compound & symmetry & system & theory & remark & result & measured \\
\hline
β-MoMgO$_{4}$ & - & - & HSE06 & - & theoretical band-gap energy 5.4 eV & optical gap 4.97 eV (the energy at which the edge's Urbach tails converge, from 100 to 500 K, by optical absorption, on a single crystal) \\
O & I4/mmm & - & LDA & - & DOS near E$_{F}$ (about ±0.2 eV) 0.346 states/eV per atom; Fermi velocity averaged over the Fermi surface 6.150 10⁵ m/s & - \\
NiAs-type BaO & P6$_{3}$/mmc & using the RaO cell parameters & r2SCAN & - & strong-absorption edge at α = 10 × 10⁴ cm⁻¹ 4.026 eV; reflectivity R(λ = 589 nm) 13.01 %; RI at 589 nm 2.129; k (589 nm) 0.000; RI at 193 nm 2.117; k (193 nm) 1.392 & unstrained BaO (Fm-3m): refractive index 1.9 (at 589 nm) \\
C$_{5}$H$_{4}$N$_{2}$O$_{3}$Te$_{2}$ & P$\bar{1}$ & - & HSE06+D3 & - & volume per atom 14 Å³/atom & - \\
K2Ga2As3 & P21/c & +2.25% uniaxial strain along [100] & r2SCAN & - & hole effective mass m$_{h}$* harmonically averaged over directions 0.398 m₀; strain energy per atom 2.834 meV atom⁻¹; uniaxial stress σ (positive in tension) 1.527 GPa & - \\
SiTe$_{3}$ & P4/mmm & - & PBEsol & - & minimum optical phonon frequency ω$_{min}$ at the Γ point (imaginary modes negative) -140.1 cm⁻¹ & - \\
Sb2STe2 & P2/m & -2% uniaxial strain along [010] & r2SCAN+rVV10 & - & volume per atom 30 Å³/atom & - \\
Zn$_{2}$Hg$_{5}$Se$_{3}$Te$_{4}$ & R3m & - & r2SCAN-L & doubtful: it includes the strain energy of another functional's geometry & E$_{form}$ -0.3 eV atom⁻¹ & - \\
BaSr2PdO5 & Immm & - & r2SCAN & - & DOS near E$_{F}$ (about ±0.2 eV) 0.184 states/eV per atom & - \\
InPd$_{2}$Ta & P4/mmm & - & HSE06 & - & volume per atom 17 Å³/atom & - \\
Co2Pt3Ni2 & Cm & - & optPBE-vdW & - & magnetic moment per atom 0.8 μ_B/atom & - \\
AmBr$_{2}$ & P2$_{1}$/c & - & EV93 & doubtful & hole effective mass m$_{h}$* harmonically averaged over directions 3.244 m₀ & - \\
Ga$_{4}$Al$_{2}$SbPAs$_{4}$ & Cm & - & HLE16 & - & theoretical band-gap energy 0.9 eV & - \\
MoLa$_{4}$SbSe$_{2}$ & P2/m & - & r2SCAN & - & DOS near E$_{F}$ (about ±0.2 eV) 0.430 states/eV per atom; electron spin polarization in an energy window around E$_{F}$ -55.39 %; highest spin magnetic moment among all atomic sites 0.968 Bohr magnetons & - \\
PtFe$_{3}$ & P2/m & - & HSE12s & - & theoretical band-gap energy 0.0 eV & - \\
Au$_{2}$Mo & Immm & - & WC & - & DOS near E$_{F}$ (about ±0.2 eV) 1.272 states/eV per atom; Fermi velocity averaged over the Fermi surface 2.636 10⁵ m/s & - \\
Ga$_{2}$In$_{4}$Te$_{3}$Se$_{3}$ & P3m1 & under 4 GPa pressure & HSE06+D3 & - & volumetric strain -11.90 % & - \\
PtAl2 & I4/mmm & - & HSE06 & - & theoretical band-gap energy 0.0 eV & PtAl2 (Fm-3m): band gap 0 eV (a metal, no gap) \\
ordered Hf$_{0.75}$Zr$_{0.25}$PdGe & Pm & biaxially strained by +1% in the (001) plane & optB88-vdW & - & volume per atom 18 Å³/atom & - \\
CuPdTi$_{4}$ & Cmmm & - & PBEsol & - & E$_{form}$ -0.3 eV atom⁻¹ & - \\
bcc SF$_{6}$ & Im$\bar{3}$m & under 2 GPa pressure & r2SCAN+D3(BJ) & doubtful: two programs disagree under rev-vdW-DF2 & volume per atom 12 Å³/atom & SF6 (C2/m) at ambient pressure: volume 12.64 Å³/atom (diffraction) \\
Ni$_{4}$Co$_{5}$Rh & P3m1 & biaxially strained by -2.25% in the (0001) plane & PBEsol & - & cell length a 2.443 Å; c 20.28 Å; crystal density 10.02 g/cm^3; mean NN distance 2.429 Å; smallest first-neighbour distance of nickel 2.432 Å; maximum distance from Ni to its first-shell neighbors 2.596 Å & - \\
ordered MoOI$_{0.5}$Cl$_{3.5}$ & P1 & - & r2SCAN+rVV10 & - & theoretical band-gap energy 0.8 eV & - \\
PbH$_{3}$F$_{2}$NOS & P$\bar{1}$ & under 0.5 GPa pressure & rVV10 & - & volume per atom 14 Å³/atom & - \\
C$_{6}$H$_{3}$Cl$_{3}$ & C2/c & under 2 GPa pressure & r2SCAN+D3(BJ) & - & hole effective mass m$_{h}$* harmonically averaged over directions 1.515 m₀ & - \\
C$_{2}$ZnN$_{2}$Te$_{2}$ & C2/m & under 0.5 GPa pressure & HSE06+D3 & - & volume per atom 23 Å³/atom & - \\
Nb$_{2}$BaO$_{6}$ & Pbcn & - & r2SCAN & - & crystal density 5.263 g/cm^3; mean NN distance 1.941 Å; cell length a 15.95 Å; b-axis lattice constant 6.229 Å; c 5.326 Å; mean bond length between the Ba site and its 6 nearest neighbours 2.685 Å & Nb2BaO6 (phase not stated): density 5.44 g/cm³ \\
C$_{16}$H$_{4}$F$_{10}$N$_{4}$ & P$\bar{1}$ & - & rev-vdW-DF2 & - & conduction-band effective mass 3.46 m₀ & - \\
ordered PbZnSe$_{0.5}$Te$_{1.5}$ & Pmm2 & - & LDA & doubtful: it includes the strain energy of another functional's geometry & E$_{form}$ -0.2 eV atom⁻¹ & - \\
Fe2AlB2 & Cmmm & spins parallel & r2SCAN & - & DOS near E$_{F}$ (about ±0.4 eV) 0.199 states/eV per atom; electron spin polarization in an energy window around E$_{F}$ 25.39 %; highest spin magnetic moment among all atomic sites 1.605 Bohr magnetons & Fe2AlB2 (Cmmm): ordered moment 1.3 μB (for Fe, 8 K, neutron powder diffraction) \\
Cs2LiMnCl6 & Fm-3m & - & SevenNet-l3i5 (machine-learned potential) & - & shear modulus (VRH average) 10.47 GPa; E$_{VRH}$ 27.46 GPa; elastic stiffness c11 31.60 GPa; elastic stiffness c12 20.48 GPa; elastic stiffness c44 15.98 GPa; Poisson's ratio (Voigt–Reuss–Hill average) 0.311 & - \\
Ga$_{2}$Al$_{2}$Ca$_{2}$Ba & R$\bar{3}$m & - & SCAN+rVV10 & doubtful: it includes the strain energy of another functional's geometry & E$_{form}$ -0.4 eV atom⁻¹ & - \\